crystal  space group  system  method  remark  theoretical band gap [eV]  experimental value
C18H19Cl2FeN6O3S2  Cc  -  HSE06  -  1.88  -
Cd2MgO6W  P21/c  using the Ca2MgWO6 cell parameters  HSE06  -  3.95  -
AgC4N3  Ima2  pressure: 6 GPa  r²SCAN+D3(BJ)  -  3.15  -
AlC2Mo2Ti  P63/mmc  -  r²SCAN+SOC  -  0.00  -
rutile O2Sn  -  +1.6% uniaxial deformation along [110], cell otherwise fixed  HISS  -  4.21  unstrained O2Sn (P42/mnm): band gap 3.5 eV (approximate)
BrNiO  Pmmn  -  HSE06  -  0.00  -
Ag4Au  I4/m  -  LDA  -  0.00  -
Co3NiPd2Pt2  I-4m2  using the Fe2Co3Pt2Ni cell parameters  HSE12  -  0.00  -
As2Ba4O  I4mm  -  HSE06  -  1.22  -
AsGa4NP2  Cm  under uniaxial strain of -1.5% in the [001] direction  r2SCAN  doubtful: the gap is so narrow that the bands may be crossed or inverted  0.10  -
lithium niobate-type MgO3Ti  -  under biaxial strain of +2% in the (0001) plane, other dimensions fixed  r2SCAN  -  3.85  unstrained MgO3Ti (geikielite, R-3): band gap 3.7 eV
Cd2HfN4Zr  P2/m  using the Mg2HfZrN4 cell parameters  r2SCAN  -  2.15  -
Ni2P2U  I4/mmm  +2.25% uniaxial deformation along [110], cell otherwise fixed  r2SCAN  -  0.00  -
Co2Si  Fm-3m  -  PBEsol+DMFT  -  0.00  Co2Si (Pnma): band gap 0 eV (metallic, no gap)
Ba2ZnTeO6  R-3m  -  HSE06  -  3.99  band gap 3.52 eV (12-layer polytype, powder, UV-visible absorption)
AgGaMg2O3Se  Cm  -  HSE06  -  1.94  -
Au2GeP4Sn  I-42m  -  WC  -  0.00  -
O9Si4Sn  C2  pressure: 6 GPa  HSE06  -  4.39  -
HfS2  R-3m  -  r²SCAN+rVV10  -  1.31  HfS2 (1T octahedral layered, P-3m1): band gap 1.96 eV
F4La2SrTe2  I4/mmm  -  HSE06  -  1.25  -
Nb3Cr5  Im-3m  -  AM05  -  0.00  -
Cl5Hf2O  I4/mmm  under biaxial strain of +2% in the (001) plane, other dimensions fixed  HSE06  -  0.00  -
Ne  Im-3m  +3% biaxial strain in the (001) plane  GLLB-SC  -  21.60  unstrained Ne (Fm-3m): optical gap 17.36 eV (n=1 exciton in VUV absorption)
Ge2N2O  Imm2  ε_biax = +2% in the (100) plane  r²SCAN+rVV10  -  3.03  -
Cu2GaInO4  P-3m1  -  GW (G0W0 from PBE)  -  1.59  -
NaSe4TaTl2  I-42m  -  PBEsol  -  1.69  -
C26H34N4  P-1  at 2 GPa  rVV10  -  1.44  -
CaCr2S4  P2/m  uud state  GW (G0W0 from r²SCAN)  -  2.07  -
IrSbTe  P21/c  -  HSE06  -  0.45  -
NbW2Mo4  C2/m  -0.8% uniaxial strain along [001]  PBEsol  -  0.00  -
GeMgO3  P21/m  under uniaxial strain of -1.5% in the [010] direction  vdW-DF-cx  -  3.41  unstrained GeMgO3 (Pbca): optical gap 5.68 eV (polycrystal, 295 K, diffuse reflectance)
Cu3MoTi3  R3m  pressure: 3 GPa  r2SCAN  -  0.00  -